Simulation summary

KCuSeO6 (P312), at 12 GPa / PBE / mean atomic volume: 12.1 Å3/atom
cadmium indium selenide (C2, #5) / PET-MAD-S 1.6 (machine-learned potential) / mean atomic volume: 29.3 Å3/atom
α-molybdenum monoboride, ε_[110] = -1%, uniaxial / PET-MAD-S 1.6 (machine-learned potential) / mean atomic volume: 10.2 Å3/atom; vs measured: unstrained MoB (I41/amd): volume = 10.23 Å³/atom (diffraction)
W3Ru3P2 (tungsten ruthenium phosphide) (Pm, #6) / LDA / mean atomic volume: 14.0 Å3/atom
Sr2ScTaO6 (strontium scandium tantalum oxide) (Pmm2, #25) / PBE / mean atomic volume: 13.7 Å3/atom
Ba1 Hf1 O6 Pb1 Zr1 (Pmmm, #47) / PBEsol / mean atomic volume: 14.3 Å3/atom
As2 In3 P1 (P3m1, #156) / PBEsol / mean atomic volume: 27.3 Å3/atom
Al1 As2 Ga2 Sb1 (Imm2, #44) / MACE-MPA-0 (machine-learned potential) / mean atomic volume: 25.5 Å3/atom
magnesium chloride (P4_2/mnm, #136) / PBE / mean atomic volume: 22.5 Å3/atom; vs measured: MgCl2 (P-3m1): volume = 22.68 Å³/atom (diffraction)
Br2 Ca6 Cl1 P3 (P31m, #157) / PBEsol / mean atomic volume: 28.9 Å3/atom
C1 La1 O1 Y1 (R3m, #160) / MACE-MPA-0 (machine-learned potential) / mean atomic volume: 17.2 Å3/atom
pyrite-type SnO2 (Pa-3) / PBEsol / mean atomic volume: 11.2 Å3/atom; vs measured: SnO2 (P42/mnm): volume = 11.92 Å³/atom (diffraction)
Mo3 Re1 S5 Se3 (P3m1, #156) / PBE+D3(BJ) / mean atomic volume: 18.1 Å3/atom
Sc4 Se3 Te3 (Pm, #6) / PBE+D3(BJ) / mean atomic volume: 23.0 Å3/atom
BaAgTeF (P4/nmm) / SevenNet-l3i5 (machine-learned potential) / mean atomic volume: 25.8 Å3/atom
ZrW2TiSi4 (Pmm2) / LDA / mean atomic volume: 15.2 Å3/atom
LaScO3 (P3m1) / PBEsol / mean atomic volume: 13.6 Å3/atom; vs measured: LaScO3 (Pnma): volume = 13.31 Å³/atom (diffraction)
Na2Y2Mn3O10 (sodium yttrium manganese oxide) (I4/mmm, #139) / PBE+U / mean atomic volume: 11.5 Å3/atom
Ge4 Li1 Na1 O6 (P-3m1, #164) / PBE / mean atomic volume: 13.4 Å3/atom
ScAlN2 (scandium aluminum nitride) (C2/m, #12), (010) biaxial strain, ε = +1.6% / PBE / mean atomic volume: 10.4 Å3/atom
sodium lanthanum titanate (P4/mmm, #123) / PBE / mean atomic volume: 11.9 Å3/atom
MoRh9 intermetallic (P-6m2, #187) / GFN1-xTB (tight binding) / mean atomic volume: 14.9 Å3/atom
Mo1 S4 Se4 W3 (Pmm2, #25), (010) biaxial strain, ε = -2% / GFN1-xTB (tight binding) / mean atomic volume: 17.4 Å3/atom
cubic potassium niobate / PBEsol / mean atomic volume: 12.7 Å3/atom; vs measured: KNbO3 (P4mm): volume = 12.98 Å³/atom (diffraction)
In5P3As2 (Cm), -1.2% uniaxial strain along [010] / r2SCAN / mean atomic volume: 26.7 Å3/atom
NaScRu2O6 (sodium scandium ruthenium oxide) (I-42m, #121) / WC / mean atomic volume: 10.9 Å3/atom
Ge1 Si1 Ti4 (P-6m2, #187) / PBE / mean atomic volume: 15.5 Å3/atom
CsTlF2 (cesium thallium fluoride) (P4/mmm, #123) / PBEsol / mean atomic volume: 23.8 Å3/atom
HfVS4 (C2/m), spins alternating (110) planes / PBE+D3(BJ) / mean atomic volume: 18.8 Å3/atom
Ta3Co8Al intermetallic (C2/m, #12), external pressure of 1.5 GPa / EAM (force field) / mean atomic volume: 12.6 Å3/atom
InGaAlSb3 (indium gallium aluminum antimonide) (P3m1, #156) / r2SCAN / mean atomic volume: 31.2 Å3/atom
C2 Si1 W1 (P3m1, #156), ε_[11-20] = +0.5%, uniaxial / LDA / mean atomic volume: 11.4 Å3/atom